DFT results

C2 Hf1 Si1 in R3m
functional: PET-OMAD-S (machine-learned potential)
remark: without LO-TO splitting
highest optical phonon frequency at Γ: 771 cm^-1

KLiPbN2 in P-4m2
functional: PET-MAD-S 1.6 (machine-learned potential)
remark: without LO-TO splitting
highest optical phonon frequency at Γ: 474 cm^-1

Br1 F1 Li1 in I4/mmm
functional: SevenNet-l3i5 (machine-learned potential)
remark: doubtful: it relaxed to a cell whose proportions differ from the given one's by over 8%; without LO-TO splitting
highest optical phonon frequency at Γ: 446 cm^-1

low quartz (silica), biaxially strained by +2% in the (0001) plane
functional: PBE+D4
remark: without LO-TO splitting
highest optical phonon frequency at Γ: 1104 cm^-1
measured: unstrained SiO2 (P3221): highest zone-centre phonon = 1157 cm⁻¹ (1.5 K, infrared reflectivity fit)

Co1 Ni1 Ru1 in I4mm
functional: SevenNet-l3i5 (machine-learned potential)
remark: without LO-TO splitting
highest optical phonon frequency at Γ: 347 cm^-1

Al12 As1 Bi1 P6 Sb4 in Cm
functional: MACE-MPA-0 (machine-learned potential)
remark: without LO-TO splitting
highest optical phonon frequency at Γ: 415 cm^-1

ordered K₀.₅Na₀.₅ZnF₃ in Fm3̄m, at 12 gigapascals
functional: PET-OMAD-S (machine-learned potential)
remark: without LO-TO splitting
highest optical phonon frequency at Γ: 652 cm^-1

Ca2 O6 Sn1 Ti1 in P4/mmm
functional: rigid-ion Morse (force field)
remark: without LO-TO splitting
highest optical phonon frequency at Γ: 836 cm^-1

MgZnO2 in Pmn21
functional: PBEsol
remark: without LO-TO splitting
highest optical phonon frequency at Γ: 584 cm^-1

InGaSSe in R3m
functional: MACE-MPA-0+D3(BJ) (machine-learned potential)
remark: without LO-TO splitting
highest optical phonon frequency at Γ: 298 cm^-1

Co1 Cu2 in P3̄m1
functional: PBEsol
remark: without LO-TO splitting
highest optical phonon frequency at Γ: 255 cm^-1

calcite (calcium carbonate), at 2 gigapascals
functional: PBEsol
remark: without LO-TO splitting
highest optical phonon frequency at Γ: 1444 cm^-1
measured: CaCO3 (calcite, R-3c): highest zone-centre phonon = 1440 cm⁻¹ (powder, film, micro-Raman)

Mo1 N2 Nb1 in P3̄m1
functional: MACE-MPA-0 (machine-learned potential)
remark: without LO-TO splitting
highest optical phonon frequency at Γ: 603 cm^-1

rock-salt rubidium bromide in Fm3̄m, biaxially strained by +1% in the (001) plane
functional: PBEsol
remark: without LO-TO splitting
highest optical phonon frequency at Γ: 88 cm^-1
measured: RbBr (Fm-3m): highest zone-centre phonon = 88 cm⁻¹ (film, far-infrared transmission)

Al1 As3 Ga2 in P3m1, -2.4% (101̄0) biaxial strain, out-of-plane dimension fixed
functional: GFN1-xTB (tight binding)
remark: without LO-TO splitting
highest optical phonon frequency at Γ: 357 cm^-1

ordered CdS₀.₄Se₀.₂Te₀.₄ in R3m, ε = -2.25% along [0001], all other strain components zero
functional: PBEsol
remark: without LO-TO splitting
highest optical phonon frequency at Γ: 284 cm^-1

θ-Al2O3 in C2/m, +2% biaxial strain in the (001) plane
functional: PET-OMAD-S+D3(BJ) (machine-learned potential)
remark: without LO-TO splitting
highest optical phonon frequency at Γ: 817 cm^-1
measured: unstrained Al2O3 (corundum, R-3c): highest zone-centre phonon = 751 cm⁻¹ (ceramic, Raman backscattering)

ordered Al₀.₇₅In₀.₂₅P in P4̄3m
functional: PBE+D3
remark: without LO-TO splitting
highest optical phonon frequency at Γ: 426 cm^-1

Ga1 O7 Sc1 Si2 in C2
functional: r2SCAN
remark: without LO-TO splitting
highest optical phonon frequency at Γ: 1138 cm^-1

Al5 In1 P6 in Cm
functional: GFN1-xTB (tight binding)
remark: without LO-TO splitting
highest optical phonon frequency at Γ: 393 cm^-1

antiperovskite La₃AlN
functional: MACE-MPA-0 (machine-learned potential)
remark: without LO-TO splitting
highest optical phonon frequency at Γ: 207 cm^-1

hcp lithium metal, uniaxial [112̄0] strain of +1%
functional: MEAM (force field)
remark: without LO-TO splitting
highest optical phonon frequency at Γ: 252 cm^-1

Au3 K1 S2 in C2/m
functional: PET-MAD-S 1.6+D3(BJ) (machine-learned potential)
remark: doubtful: it relaxed to a cell whose proportions differ from the given one's by over 8%; without LO-TO splitting
highest optical phonon frequency at Γ: 350 cm^-1

Bi1 Fe2 O6 Sc1 in R3
functional: PET-OMat-S (machine-learned potential)
remark: without LO-TO splitting
highest optical phonon frequency at Γ: 608 cm^-1

Ge2 Mg1 O6 Te1 in Fm3̄m
functional: MACE-MPA-0 (machine-learned potential)
remark: without LO-TO splitting
highest optical phonon frequency at Γ: 806 cm^-1

In4GaP3As2 in R3m
functional: PBE+D3
remark: without LO-TO splitting
highest optical phonon frequency at Γ: 326 cm^-1

Co1 H5 Li1 Sc1 in P4/nmm, biaxially strained by +1.5% in the (001) plane
functional: PBE
remark: without LO-TO splitting
highest optical phonon frequency at Γ: 1799 cm^-1

Mg2CuZnO4 in P4/mmm
functional: MACE-MPA-0 (machine-learned potential)
remark: without LO-TO splitting
highest optical phonon frequency at Γ: 460 cm^-1

SiSn in Pmma, -0.8% biaxial strain in the (001) plane
functional: PET-MAD-S 1.6 (machine-learned potential)
remark: without LO-TO splitting
highest optical phonon frequency at Γ: 438 cm^-1

Pb3 S2 Se1 in Immm, uniaxial [100] strain of -1.5%
functional: PET-MAD-S 1.6 (machine-learned potential)
remark: without LO-TO splitting
highest optical phonon frequency at Γ: 203 cm^-1

Al3 Mn3 Rh2 in P6̄m2
functional: SevenNet-0 (machine-learned potential)
remark: without LO-TO splitting
highest optical phonon frequency at Γ: 352 cm^-1

MgZn3Sb2S in P4/mmm
functional: PET-MAD-S 1.6 (machine-learned potential)
remark: without LO-TO splitting
highest optical phonon frequency at Γ: 292 cm^-1